Computed values

r²SCAN+rVV10 run on NbI3Cl (space group C2/m) finished: atomic volume = 33.6 Å3/atom
r²SCAN+rVV10 run on hexagonal LuCuIn (space group P-62m, hexagonal) finished: atomic volume = 19.6 Å3/atom
DFT-r2SCAN run on hexagonal Sc3CuAl3Ge2 (space group P-62m, hexagonal) finished: atomic volume = 17.2 Å3/atom
DFT-r2SCAN run on monoclinic CaThNb2O8 (space group C2, monoclinic) finished: atomic volume = 13.0 Å3/atom
r²SCAN+rVV10 run on orthorhombic CrOF (space group Pmmn, orthorhombic) finished: atomic volume = 10.7 Å3/atom
r²SCAN+rVV10 run on B1 titanium carbide finished: atomic volume = 10.1 Å3/atom [experiment: volume = 10.13 Å³/atom (diffraction)]
DFT-HSE06 run on triclinic Sr2Hf3O8 (space group P-1, triclinic) finished: atomic volume = 13.7 Å3/atom
r²SCAN+rVV10 run on orthorhombic RbNbSe3 (space group Cmc2_1, orthorhombic) finished: atomic volume = 28.3 Å3/atom